First-principles data

Calculations on RhCa8 [Fm-3m, #225] with PET-OMat-S (machine-learned potential) yield a ΔEf of -0.13 eV per atom.
In experiments on Ni3Ta (Pmmn), the volume is 12.34 Å³/atom (diffraction). With r²SCAN+rVV10, we obtain for Ni3Ta [P63/mmc, #194] an atomic volume of 11.9 Å3/atom.
With r2SCAN, we obtain for In4Ba4AsP3 [Pm, #6] an average distance between P and its 2 nearest neighbours of 2.672 Å and an average distance between As and its 2 nearest neighbours of 2.749 Å.
With PBEsol+DMFT, we obtain for the As_{Se} defect (site 2 of 3) in Cs2P2MnSe6 [P21/c, #14] (doped with 8.33% arsenic) a largest lasting magnetic moment of any d shell in the paramagnetic regime of 4.815 μB and a maximum equal-time d-shell moment of 4.834 μB.